Computed values

HfSnS₄ [P3̄m1] / rVV10 (remark: without LO-TO splitting) / highest optical phonon frequency at Γ: 335 cm^-1
L10 AuCu, +2% uniaxial strain parallel to [110] / TPSS / volume: 14.5 A^3/atom; vs measured: unstrained AuCu (P4/mmm): volume 14.39 Å³/atom (diffraction)
Ti₂Ni₃Pd₃ [C222] / DFT (LDA) / calculated Eg: 0.00 eV
Ti₂CrN [R3̄m] / DFT-PBEsol / total magnetic moment per atom: 0.25 μB per atom